| Formula | Space group | System | Functional | Remark | Result | experiment |
|---|---|---|---|---|---|---|
| marcasite FeTe2 | Pnnm | Sb on Te's site, in the growth that favours it most | r²SCAN with HSE06 band edges | - | formation energy for E_F in the middle of the band gap 0.42 eV | - |
| Zn2BeO3 | Imm2 | Li(Zn) defect | r²SCAN with HSE06 band edges | further charges may be stable | number of singly occupied orbitals in the 0 charge state 1; number of singly occupied orbitals in the -1 charge state 0.00 | - |
| Mg2VRh5B2 | P4/mbm | (110) slab, terminated by a half-occupied layer of Rh over B and, on the other side, terminated by a half-occupied layer of Rh over Mg2Rh2B2 | DFT-r2SCAN | - | surface energy averaged over both terminations 2.23 J/m^2; mean direction-averaged surface stress (tensile positive) 0.5 N/m | - |
| BiZn2VO6 | P-1 | Sn(Bi) defect | DFT-HSE06 | further charges may be stable | (1+/1−) defect level above the top of the valence band 2.48 eV; (1+/1−) defect level below the bottom of the conduction band 1.57 eV | - |
| cubic La2O3 | Ia-3 | Y(La) defect, Wyckoff position 8a (0, 0, 0) | r²SCAN with HSE06 band edges | - | photoluminescence linewidth at 300 K for recombination of a conduction-band electron with the defect in charge state +1 0.63 eV | - |
| Tl2Sn2S3 | C2/c | (100) slab, terminated by S over TlSn | r²SCAN+rVV10 | - | E_surf 0.4 J/m^2 | - |
| EuPdTl2 | Cmcm | (010) surface, ending in Eu over 2 Tl | DFT-r2SCAN | - | mean in-plane tensile surface stress 0.6 N/m | - |
| hexagonal InGaO3 | - | Mg(In) defect | DD-RSH-CAM | - | photoluminescence linewidth at 300 K for recombination of a conduction-band electron with the defect in charge state 0 0.71 eV | - |
| Na2Al2Si3O10·2H2O | Fdd2 | (010) slab, terminated by H over AlO, from the bulk band edges | DFT-HSE06 | - | VBM depth below vacuum 8.6 eV | - |
| UO2(SeO3) | P21/m | (001) slab, terminated by Se over 2 O, from the bulk band edges | DFT-HSE06 | - | VBM depth below vacuum 8.0 eV | - |
| calciborite (CaB2O4) | - | - | DFT-r2SCAN | - | V/N 10 Å^3/atom | volume 10.35 Å³/atom (diffraction) |
| AlTiW2O8 | P-1 | (100) slab, terminated by 3 O over O, from the bulk band edges | r²SCAN+U | - | VBM depth below vacuum 5.5 eV | - |